DFT-r2SCAN gives dimagnesium tricarbide in C2/m an enthalpy of formation of 0.11 eV per atom. Experimentally, Mg2C3 (Pnnm) has a formation enthalpy of 79.5 kJ/mol (298 K).

DFT-r2SCAN predicts that La4Te3 (lanthanum telluride) in I-43d has an enthalpy of formation of -1.53 eV per atom.

DFT-r2SCAN predicts that the Tm-Ni-In compound Tm4NiIn in F-43m has an enthalpy of formation of -0.43 eV per atom.

optB86b-vdW predicts that TaTe3 in Cmcm has an enthalpy of formation of -0.29 eV per atom.

DFT-r2SCAN gives the Ti-Al compound Ti7Al6 in R-3m an enthalpy of formation of -0.35 eV per atom.

r2SCAN+rVV10 predicts that Mg2RhGe (magnesium rhodium germanide) in P63/mmc has an enthalpy of formation of -0.52 eV per atom.

DFT-r2SCAN gives Bi7Ta3O18 (bismuth tantalum oxide) in C2/m an enthalpy of formation of -2.02 eV per atom.

DFT-r2SCAN predicts that LaHf3N4 in P63/mmc has an enthalpy of formation of -1.82 eV per atom.

DFT-r2SCAN predicts that cubic silver orthomolybdate has an enthalpy of formation of -1.32 eV per atom. Measurements on it find a formation enthalpy of -840.9 kJ/mol, or -1.245 eV per atom.

r2SCAN+rVV10 predicts that CuAu-type In0.5Ga0.5P has an enthalpy of formation of -0.41 eV per atom.

DFT-PBEsol predicts that Ba2TiSi2O8 in P4bm has an enthalpy of formation of -3.10 eV per atom.

r2SCAN+rVV10 predicts that lead thiohypodiphosphate in P21/c has an enthalpy of formation of -0.55 eV per atom.